Formula  Space group  Case  Functional  Remark  Result  experimental value
tetragonal Sr₂NaLaIr  #123  using the Sr₂CaLaIr cell parameters  HSE  -  calculated energy band gap 0.00 eV  -
Ru3AlNi2  P3m1  -  HSE  without LO-TO splitting  highest-frequency Γ mode without LO–TO splitting 380 1/cm  -
hexagonal MgO (magnesia)  #186  using the ZnO cell parameters  r²SCAN  without LO-TO splitting  highest-frequency Γ mode without LO–TO splitting 712 1/cm  unstrained MgO (rocksalt, Fm-3m): highest zone-centre phonon 396 cm⁻¹ (single crystal, 300 K, infrared spectroscopic ellipsometry)
TiW2  Fd-3m  -  HSE12+SOC  -  calculated energy band gap 0.00 eV  -
orthorhombic MgRuSn  #47  -  SCAN  -  DOS within ~0.2 eV of EF 0.425 states/eV per atom; average Fermi velocity 7.036 10⁵ m/s  -
rhombohedral Mg₅SSe₃Te  #160  -  HSE  -  calculated energy band gap 2.33 eV  -
Mg4RhPd2Au  R-3m  -2% uniaxial strain along [0001]  HISS+SOC  -  calculated energy band gap 0.00 eV  -
tetragonal NaZn₂AlS₄  #121  -  vdW-DF3-opt2  -  bulk modulus 61 GPa  -
trigonal Ba₂SrAs₂  #164  -  N12  -  volume 35.3 Å³ per atom  -
triclinic H₃BOF₄  #2  under an applied pressure of 4.5 GPa  PET-OMAD-S+D3(BJ) (machine-learned potential)  without LO-TO splitting  highest-frequency Γ mode without LO–TO splitting 3127 1/cm  -
trigonal PSCl  #156  -  HSE06+D3(BJ)  -  lowest zone-center optical phonon frequency (negative if imaginary) -28.50 1/cm  -
Rb2CsKAg4S4  C2/m  -  GW (G₀W₀@r2SCAN)  -  calculated energy band gap 1.28 eV  -
cubic Ta₃Ru  #223  using the Mo₃Ru cell parameters  HSE  -  DOS within ~0.2 eV of EF 0.439 states/eV per atom  -
anti-ThCr2Si2-type La₂BiO₂  -  -  r²SCAN  -  unit-cell edge length a 4.078 angstrom; c-axis lattice parameter 14.22 angstrom; density ρ 7.287 g/cc; mean NN distance 2.641 angstrom; average nearest-neighbor distance around Bi (CN = 20) 3.940 angstrom  a = 4.084 Å (powder)
cubic ordered Ti₀.₅Hf₀.₅Cr₂  #216  -  HSE  -  lowest zone-center optical phonon frequency (negative if imaginary) 184.2 1/cm  -
tetragonal La₂O₂BrI  #99  -  GGA-PBEsol  doubtful: it relaxed to a cell whose proportions differ from the given one's by over 8%  highest Gamma-point phonon wavenumber of the calculated cell 521.5 1/cm  -
monoclinic Ag₃NbS₂TeSe  #8  under biaxial strain of +2% in the (001) plane  GGA-PBEsol  -  energy relative to the unstrained structure 4.430 meV atom⁻¹; average of the two in-plane principal stresses (tension taken as positive) 1.235 GPa  -
CH2N4  P1  at 6 GPa  r2SCAN+D3(BJ)  without LO-TO splitting  highest-frequency Γ mode without LO–TO splitting 3364 1/cm  -
orthorhombic Cs₂AgTaSe₄  #70  -  PET-MAD-S 1.6 (machine-learned potential)  -  volume 35.8 Å³ per atom  -
TaOs3  Pm-3m  -  GGA-PBEsol  -  volume 14.7 Å³ per atom  -
WRuIr2  Cmcm  -  GGA-PBEsol  -  DOS within ~0.2 eV of EF 0.408 states/eV per atom; polycrystalline shear modulus in the Voigt-Reuss-Hill approximation 228.3 GPa; Hill-averaged Young's modulus 569.8 GPa; νH 0.248; aggregate compressional wave velocity VP 5.881 km s⁻¹; aggregate shear-wave velocity VS 3.406 km s⁻¹  -
tetragonal CsK₂Br₃  #139  -  GGA-PBEsol  doubtful  hole effective mass (harmonic mean over directions) 1.348 mₑ  -
monoclinic Ir₂BiSbP₂  #4  -  PET-OMat-S (machine-learned potential)  -  bulk modulus 138 GPa  -
tetragonal ordered Ga₀.₂Al₀.₈N  #82  under an applied pressure of 10 GPa  HSE06+BSE  -  refractive index n at 589 nm with electron-hole interaction 2.202  -